Simulation summary

r²SCAN gives HfZr2TiS8 (P-4m2) a hole mass (harmonic mean over directions) of 0.367 m_e.
DFT-LDA predicts that ZnCdMg$_6$O$_8$ (#65) (remark: doubtful) has a hole mass (harmonic mean over directions) of 0.688 m_e.
GGA-PBEsol predicts that YSc2Ga3N6 (P3m1) (at 3 GPa) has a change in volume of -1.405 %.
SevenNet-l3i5 (machine-learned potential) predicts that K2NiO2 (I4/mmm) (-2.4% biaxial strain in the (001) plane) has a volume of 20.0 Å³/atom. When unstrained K2NiO2 (I4/mmm) is measured, the volume is 20.06 Å³/atom (diffraction).